First-principles data

CaGe<sub>2</sub>O<sub>5</sub> (No. 2) by PBEsol -> volume 11 Å³ per atom [experiment: volume 11.35 Å³/atom (diffraction)]
hR3-calcium disilicide by r2SCAN -> volume 22 Å³ per atom [experiment: CaSi2 (P-3m1): volume 22.25 Å³/atom (diffraction)]
NaTaS<sub>3</sub> (No. 221) by PBE -> volume 22 Å³ per atom
ordered Hf<sub>0.875</sub>Zr<sub>0.125</sub>Si (No. 5) by PBE -> volume 17 Å³ per atom
rhombohedral tetraaluminium tricarbide by SevenNet-0+D3(BJ) (machine-learned potential) -> volume 11 Å³ per atom [experiment: volume 11.42 Å³/atom (diffraction)]
indium metal (In) (No. 139) by PBE -> volume 27 Å³ per atom [experiment: volume 26.02 Å³/atom (diffraction)]
PtNiSi<sub>2</sub> (No. 31) by PBE -> volume 14 Å³ per atom
AlBP<sub>2</sub> (No. 115) by MACE-MPA-0 (machine-learned potential) -> volume 16 Å³ per atom